bcc Fe(110), 3.9 Å thick film
functional: PBE
remark: doubtful: it includes the strain energy of another functional's geometry
surface energy: 2.5 J/m²
experimental value: Fe (bcc, Im-3m): mean surface energy = 2.1 J/m²

Hf$_{5}$VC$_{2}$N$_{4}$ (#8)
functional: PBEsol
lattice constant a: 10.50 Å
lattice constant b: 3.186 Å
lattice constant c: 8.954 Å

Zr2Fe (I4/mcm), (101) surface, 6.3 Å film
functional: BLYP
work function: 2.9 eV

SiSn (#51), Sn-site Sb, 1 out of 16
functional: PET-OMAD-S (machine-learned potential)
substitution energy: 0.3 eV

GaScAlN$_{3}$ (#44)
functional: PBE
calculated band gap: 1.7 eV

Si$_{4}$CGe$_{3}$ (#160), neutral missing Si atom (site 3 of 4), 32-atom supercell, elemental reference states
functional: LDA
remark: doubtful: it includes the strain energy of another functional's geometry
formation energy: 1.5 eV

OsCoSb$_{4}$ (#10)
functional: LDA
bulk modulus: 133 GPa

Ga$_{5}$P$_{4}$As(100) (#44), 7.9 Å thick film
functional: HSE06@PBE
electron affinity: 3.8 eV

WMo(001) (#11), 10.3 Å thick film
functional: PBEsol
density of states within about 0.2 eV of the Fermi level: 0.755 states/eV per atom

cubic Na$_{3}$Bi(110), 13.4 Å thick film
functional: PBEsol
work function: 3.5 eV

Cd$_{5}$HgS$_{6}$ (#6), Cd-site Al (site 1 of 5), 1 out of 10
functional: PET-MAD-S 1.6+D3(BJ) (machine-learned potential)
substitution energy: -0.8 eV

GaAl$_{4}$As$_{5}$(010) (#44), 10.1 Å thick film
functional: rSCAN
remark: doubtful: it includes the strain energy of another functional's geometry
surface energy: 0.8 J/m²

HfZrRu2Sb2 (R3m)
functional: PET-OMAD-S (machine-learned potential)
remark: without LO-TO splitting
highest zone-center phonon frequency: 179 cm⁻¹

CsKPO$_{3}$F (#62)
functional: SevenNet-0 (machine-learned potential)
volume: 19 Å³ per atom

In$_{3}$Ga$_{2}$As$_{3}$Sb$_{2}$ (#8), neutral In antisite on the Sb site (next to 3 Ga and 1 In), 30-atom supercell, elemental reference states
functional: PBE
formation energy: 1.5 eV

InGa2As3 (I-4m2), Ti substituting for In, 1 in 5
functional: WC
net spin moment of the cell: 0.926 μB
largest spin moment on one atom: 0.796 μB

rutile HfO$_{2}$(001), 8.1 Å thick film
functional: PW91
ionization potential: 5.3 eV

beta-CdH$_{2}$O$_{2}$, Cd-site Ca, 1 out of 9
functional: r²SCAN+rVV10
calculated widest gap near the Fermi level: 2.378 eV
calculated gap between filled and empty levels: 2.378 eV
experimental value: CdH2O2 (P-3m1): band gap = 4.45 eV (nanostructure, 40 nm, optical absorption)

YAgF4 (R-3m), neutral F vacancy (1-fold site), 24-atom cell
functional: PBE
net spin moment of the cell: 0.969 μB
largest spin moment on one atom: 0.113 μB

WMoS$_{2}$Se$_{2}$ (#8), atomically thin sheet, 5 layers thick
functional: r²SCAN
electron affinity: 4.2 eV

TiOCl (#59)
functional: LDA
density of states within about 0.2 eV of the Fermi level: 0.492 states/eV per atom

SiC(010) (#8), 7.0 Å thick film
functional: PBE
surface energy: 1.3 J/m²
experimental value: SiC (phase not stated): mean surface energy = 2.8 J/m² (ceramic)

Y3AgAu2Mg3 (Amm2)
functional: PBEsol
density of states within about 0.4 eV of the Fermi level: 0.820 states/eV per atom

CaFCl (#194)
functional: SevenNet-l3i5 (machine-learned potential)
formation energy: -3.1 eV per atom

Ge$_{2}$Sb$_{2}$Te$_{5}$(010) (#8), 12.0 Å thick film
functional: LDA
electron affinity: 4.3 eV

CdGeN$_{2}$ (#156)
functional: PET-OMAD-S (machine-learned potential)
shear modulus (Hill average): 50.11 GPa
Young's modulus (Hill average): 132.8 GPa
elastic constant C11: 172.8 GPa
elastic constant C12: 83.16 GPa
elastic constant C13: 88.60 GPa
elastic constant C33: 315.6 GPa

In$_{4}$GaAlN$_{6}$ (#8)
functional: PET-OMAD-S (machine-learned potential)
formation energy: -0.4 eV per atom

W$_{2}$MoS$_{3}$Se$_{3}$ (#8)
functional: GLLB-SC
hole mass (harmonic mean over directions): 0.783 m_e

CdHg$_{3}$Te$_{4}$ (#215)
functional: PBE
density: 6.920 g/cm³
mean distance to the nearest neighbour: 2.875 Å
lattice constant a: 6.648 Å
mean distance from Hg to its 4 nearest neighbours: 2.881 Å
mean distance from Cd to its 4 nearest neighbours: 2.872 Å

HfNb$_{2}$C$_{3}$ (#12)
functional: PBE
volume: 12 Å³ per atom

Pd$_{4}$Sb$_{4}$TeSe$_{3}$ (#146)
functional: PBE
density of states within about 0.4 eV of the Fermi level: 0.423 states/eV per atom

GaAlO$_{3}$(10-11) (#148), 8.1 Å thick film
functional: PBE
surface energy: 1.6 J/m²